Experimentally, CaTe (Fm-3m) has a = 6.34 Å (rock-salt, 298 K). We ran PBEsol on rock-salt CaTe [Fm-3m] and found that its a is 6.296 Å. Experiment gives OsSe2 (Pa-3) a = 5.945 Å (pyrite type). When pyrite-type OsSe2 is calculated with RPBE, the a is 6.043 Å. As measured, WAg2O4 (Pnn2) has an optical gap of 3.22 eV (at an unstated temperature, on a commercial sample). We ran rVV10 on orthorhombic WAg2O4 [Pnn2] and found that its calculated energy gap is 1.29 eV. When AuSe (C2/m) is measured, the volume is 23.02 Å³/atom (diffraction). When AuSe [C2/m] is calculated with PBEsol, the volume per atom is 22.2 Å³/atom. We ran PBE on CeMoO4Cl [Pc] and found that its ΔHf is -2.47 eV atom⁻¹. As measured, Gd (P63/mmc) has a bulk modulus of 38.3 GPa (measurement temperature between 1 and 300 K). When hcp Gd [P63/mmc] is calculated with PBE, the bulk modulus B0 is 34 GPa. We ran HSEsol on monoclinic Ca5B3O9F [Cm] and found that its calculated energy gap is 5.99 eV. When In4Se3 [Pnnm] is calculated with r²SCAN0, the volume per atom is 28.6 Å³/atom. We ran PBEsol on Pd2HfGa [Fm-3m] and found that its volume per atom is 15.9 Å³/atom. When BiB3O6 (C2) is measured, the bulk modulus is 38 GPa (high-pressure powder XRD). We ran revPBE, Reuss's bound, as under hydrostatic pressure on α-BiB3O6 (remark: it relaxed far from the starting structure) and found that its bulk modulus B0 is 30 GPa. When α-Na3PS4 is calculated with revPBE+D3, the ΔHf is -1.01 eV atom⁻¹. We ran r²SCAN+D4 on KAsSe2 [Cc] and found that its calculated energy gap is 1.82 eV. We ran PBE+D3 on orthorhombic OsNaO3 [Pnma] and found that its volume per atom is 10.9 Å³/atom. We ran r²SCAN0 on tetragonal InTlTe2 and found that its ΔHf is -0.57 eV atom⁻¹. Experimentally, In2CdTe4 (I-4) has a smallest direct gap of 1.25 eV. We ran r²SCANh on defect chalcopyrite In2CdTe4 [I-4] and found that its calculated direct band gap is 1.84 eV. Experimentally, MnO (Fm-3m) has an ordered moment of 5 μB (for Mn, neutron diffraction). When B1 MnO is calculated with r²SCAN+D4, the spin contribution to the Mn magnetic moment is 4.17 μB.